| crystal | symmetry | case | observed | method | result |
|---|---|---|---|---|---|
| GaAl$_{3}$N$_{4}$ | P$\bar{4}$3m | - | - | SevenNet-l3i5 (machine-learned potential) | Hill shear modulus 106.8 GPa; E$_{VRH}$ 269.6 GPa; c$_{11}$ 267.0 GPa; c$_{12}$ 150.4 GPa; c$_{44}$ 159.9 GPa; Poisson's ratio (Hill) 0.263 |
| trigonal Mg$_{3}$Sb$_{2}$ | - | on the lattice of Mg3Bi2 | unstrained Mg3Sb2 (P-3m1): shear modulus = 15.7 GPa (resonant ultrasound spectroscopy), Young's modulus = 41 GPa (approximate value) | PET-OMAD-S (machine-learned potential) | Hill shear modulus 12.10 GPa; E$_{VRH}$ 32.45 GPa; c$_{11}$ 63.03 GPa; c$_{12}$ 29.68 GPa; c$_{13}$ 15.50 GPa; c$_{33}$ 60.08 GPa |
| Mn$_{2}$PtPdNi$_{4}$ | Pmmm | - | - | MACE-MPA-0 (machine-learned potential) | Hill shear modulus 86.19 GPa; E$_{VRH}$ 223.0 GPa; Poisson's ratio (Hill) 0.294; isotropic aggregate V$_{P}$ 5.307 km/s; polycrystalline transverse sound velocity 2.868 km/s; Debye characteristic temperature from elastic data 407.4 K |
| PtZnSe$_{2}$ | C2/m | - | - | PET-MAD-S 1.6 (machine-learned potential) | Hill shear modulus 19.51 GPa; E$_{VRH}$ 52.25 GPa; Poisson's ratio (Hill) 0.339; isotropic aggregate V$_{P}$ 3.079 km/s; polycrystalline transverse sound velocity 1.521 km/s; Debye characteristic temperature from elastic data 185.5 K |
| Ta$_{2}$Si$_{3}$Ge | Amm2 | - | - | PET-OMAD-S (machine-learned potential) | Hill shear modulus 105.5 GPa; E$_{VRH}$ 261.7 GPa; Poisson's ratio (Hill) 0.240; isotropic aggregate V$_{P}$ 5.637 km/s; polycrystalline transverse sound velocity 3.296 km/s; Debye characteristic temperature from elastic data 443.4 K |
| La2RuAlO6 | R-3 | - | - | PET-OMat-S (machine-learned potential) | Hill shear modulus 63.30 GPa; E$_{VRH}$ 170.2 GPa; c$_{11}$ 275.6 GPa; c$_{12}$ 157.3 GPa; c$_{13}$ 131.4 GPa; c$_{33}$ 251.9 GPa |
| LuTlSSe | R3m | - | - | MACE-MPA-0 (machine-learned potential) | Hill shear modulus 25.91 GPa; E$_{VRH}$ 63.84 GPa; c$_{11}$ 77.41 GPa; c$_{12}$ 19.85 GPa; c$_{13}$ 21.24 GPa; c$_{33}$ 77.57 GPa |
| Cd$_{4}$GeSiO$_{8}$ | I$\bar{4}$ | - | - | MACE-MPA-0 (machine-learned potential) | Hill shear modulus 15.53 GPa; E$_{VRH}$ 43.92 GPa; c$_{11}$ 107.7 GPa; c$_{12}$ 77.52 GPa; c$_{13}$ 71.38 GPa; c$_{33}$ 110.7 GPa |